HSE06@PBE predicts that orthorhombic Ba₂OBr₂ (space group Cmmm, no. 65) has a computed VBM–CBM gap of 4.42 eV.
DFT-PBEsol predicts that cubic Si₅Ge₃ (space group P4̄3m, no. 215) has a lowest ω_opt(Γ) (< 0 if imaginary) of 90.97 1/cm.
DFT (r2SCAN) predicts that a 2D form of V₃Se₄S₂ has a computed VBM–CBM gap of 0.00 eV.
DFT (r2SCAN) gives orthorhombic Ti₂CN (space group Pmmn, no. 59) (+0.8% strain applied along the [010] axis) a largest N–ligand distance in the first coordination shell of 2.160 Å and an average transverse strain of -0.146 %.
DFT (r2SCAN) predicts that tetragonal Sn₂CGe (space group P4̄m2, no. 115) has a Θ_D (elastic) of 326.8 K.
DFT-PBEsol gives monoclinic BST50 (space group Cm, no. 8) a m_e* of 0.76 m0.
DFT-PBE gives rhombohedral MgLa₂BiO₆ (space group R3̄, no. 148) (remark: doubtful: it includes the strain energy of another functional's geometry) a formation enthalpy of -2.46 eV per atom.
DFT (LDA) gives tetragonal AgAuPd₂In₈ (space group P422, no. 89) (remark: doubtful) an average DOS within approximately ±0.4 eV of the Fermi level of 0.375 states/eV per atom.
HSE06@PBE predicts that tetragonal CsKGe₂Cl₆ (space group P4/mmm, no. 123) (pressurized to 1.5 GPa) has a computed VBM–CBM gap of 0.75 eV.
DFT-PBE gives tetragonal BaMgBiCl (space group P4/nmm, no. 129) an average DOS within approximately ±0.2 eV of the Fermi level of 0.266 states/eV per atom.
RPBE predicts that rhombohedral CuMgSe₂ (space group R3m, no. 160) has an average DOS within approximately ±0.2 eV of the Fermi level of 0.724 states/eV per atom and an average Fermi velocity of 3.006 10⁵ m/s.
DFT-PBE predicts that orthorhombic SnSiO₄ (space group Cmmm, no. 65) has a reciprocal of the direction-averaged inverse hole effective mass of 1.411 m0.
LAK gives cubic manganese ditelluride (space group Pa3̄, no. 205) (-1.5% (110) biaxial strain) a magnetic moment per atom of 1.16 μB per atom.
MACE-MPA-0 (machine-learned potential) gives ScVIr6B (space group F-43m) a formation enthalpy of -0.56 eV per atom.
DFT-PBE predicts that trigonal MgZn₃O₄ (space group P3m1, no. 156) ((101̄0) biaxial strain, ε_∥ = -2.25%, ε_⊥ = 0) has an average nearest-neighbour interatomic distance of 1.968 Å, a shortest center-to-vertex distance in the O coordination polyhedron of 1.955 Å and a largest O–ligand distance in the first coordination shell of 1.990 Å.
DFT-PBE gives a 2D form of Bi₂Sb₂Te₃Se₃ (in-plane strain: -1.6%, biaxial) an average nearest-neighbour interatomic distance of 2.887 Å, a height difference Δz between the highest and lowest atoms of 7.803 Å, a shortest center-to-vertex distance in the Sb coordination polyhedron of 2.686 Å and a largest Sb–ligand distance in the first coordination shell of 3.353 Å.
DFT-PBEsol gives C14 ScFe₂ (nonmagnetic calculation) (remark: doubtful) an energy difference E − E(FM start) of 88.61 meV per Fe atom.
PET-OMat-S (machine-learned potential) predicts that rhombohedral Al₄C₂Ge (space group R3m, no. 160) has an elastic constant C11 of 195.1 GPa, an elastic constant C12 of 71.98 GPa, an elastic constant C13 of 58.29 GPa, an elastic constant C33 of 101.8 GPa and an elastic constant C44 of -41.72 GPa.
DFT-PBE predicts that cubic Laves phase LaIr₂ (+1.2% strain applied along the [110] axis) has a total energy per atom referenced to zero strain of 1.515 meV/atom and a stress along the uniaxial loading direction (positive for tension) of 2.158 GPa.
SevenNet-l3i5 (machine-learned potential) gives zinc-blende SiGe (space group F-43m) a formation enthalpy of 0.02 eV per atom.
DFT (LDA) predicts that silicon-III (-2% (001) biaxial strain) has a lowest ω_opt(Γ) (< 0 if imaginary) of 143.5 1/cm.
DFT-PBEsol gives monoclinic CdZn₅S₃Se₃ (space group Cm, no. 8) (-0.5% (001) biaxial strain) a V/N of 21.6 Å3/atom.
vdW-DF-C09 predicts that a 2D form of ZrSSe (remark: doubtful) has a reciprocal of the direction-averaged inverse hole effective mass of 1.728 m0.
PW91 gives rhombohedral Zr₄CN₃ (space group R3̄m, no. 166) an average DOS within approximately ±0.2 eV of the Fermi level of 0.292 states/eV per atom.
GFN1-xTB (tight binding) gives zinc-blende gallium(III) arsenide (+3% (001) biaxial strain) a total energy per atom referenced to zero strain of 10.30 meV/atom and an average in-plane stress (tensile positive) of 2.199 GPa.
DFT (LDA) predicts that tetragonal Cs₂CuF₄ (space group I4/mmm, no. 139) (pressurized to 2 GPa) (remark: doubtful: the run may have ended in a false, metastable or unconverged electronic or spin state) has a magnetic moment per atom of 0.00 μB per atom.
rev-vdW-DF2 predicts that trigonal RhPtP₂F₂ (space group P3m1, no. 156) (pressurized to 1.5 GPa) has an average DOS within approximately ±0.2 eV of the Fermi level of 0.392 states/eV per atom.
RPBE predicts that monoclinic Cd₄Hg₄S₇Se (space group Pm, no. 6) (+0.5% (001) biaxial strain) has a V/N of 27.5 Å3/atom.
rigid-ion Morse (force field) gives ZrGeO4 (space group I-4m2) (remark: doubtful: it relaxed to a cell whose proportions differ from the given one's by over 8%) an elastic constant C44 of 60.75 GPa, a Hill-averaged Poisson ratio of 0.331, a polycrystalline longitudinal elastic wave velocity v_l of 7.997 km/s, a polycrystalline shear wave velocity of 4.020 km/s and a Θ_D (elastic) of 581.1 K.
DFT-PBEsol predicts that tetragonal CaSn₃Se₂S₂ (space group P4/mmm, no. 123) (-1% (001) biaxial strain) has a total energy per atom referenced to zero strain of 2.466 meV/atom and an average in-plane stress (tensile positive) of -1.635 GPa.
DFT (LDA) gives orthorhombic CdHg₂Zn₂S₅ (space group Imm2, no. 44) (remark: doubtful: it includes the strain energy of another functional's geometry) a formation enthalpy of -0.58 eV per atom.
non-SCC DFTB (tight binding) predicts that tetragonal silicon dioxide (space group I4₁/amd, no. 141) (-1.6% strain applied along the [100] axis) (remark: without LO-TO splitting) has an ω_max(Γ) of 1095 1/cm. In the lab, unstrained SiO2 (P42/mnm) shows a highest zone-centre phonon of 966.2 cm⁻¹ (Raman).